Computed values

CHGNet 0.3.0 (machine-learned potential) gives zircon-type LaVO4 (P = 3 GPa) a volume of 15 Å³/atom. Experimentally, LaVO4 (P21/c) at ambient pressure has a volume of 13.90 Å³/atom (293 K, diffraction).
DFT-PBEsol predicts that Zn6S2Se3Te (P3m1) has a volume of 22 Å³/atom.
DFT-HSE06 gives Ti2Se (P63/mmc) (-3.6% (0001) biaxial strain) a volume of 16 Å³/atom. Experiment gives unstrained Ti2Se (Pnnm) a volume of 16.46 Å³/atom (diffraction).
DFT-r2SCAN gives K2MgSnSe4 (I-4) a volume of 32 Å³/atom.
SG4 gives BiSeO (I4/mmm) a volume of 20 Å³/atom.
DFT (LDA) gives Si5Ge3Sn2 (R3m) (at 4 GPa) a volume of 22 Å³/atom.
HSE12s predicts that Mg7S2Se3Te2 (R3m) has a volume of 27 Å³/atom.
DFT-HSE06 predicts that SiSn (Pmma) has a volume of 27 Å³/atom.
DFT-r2SCAN predicts that Hf2ZnCu (P4/mmm) has a volume of 17 Å³/atom.
vdW-DF-cx predicts that TiSn3SSe7 (P3m1) has a volume of 25 Å³/atom.
DFT-r2SCAN predicts that Ag3In (I4/mmm) has a volume of 18 Å³/atom. In the lab, Ag3In (Pm-3m) shows a volume of 17.79 Å³/atom (diffraction).
PET-OMat-S (machine-learned potential) predicts that KCu2As2 (I4/mmm) has a volume of 19 Å³/atom.
r2SCAN+SOC gives InBAl3Sb5 (Imm2) a volume of 28 Å³/atom.
r2SCAN+rVV10 predicts that Nb2Ru3In (P4/mmm) has a volume of 16 Å³/atom.
DFT-PBEsol gives Ca2Zn2Al (Immm) a volume of 22 Å³/atom.
rVV10 predicts that Hf2Sn2Se5S3 (Cm) has a volume of 26 Å³/atom.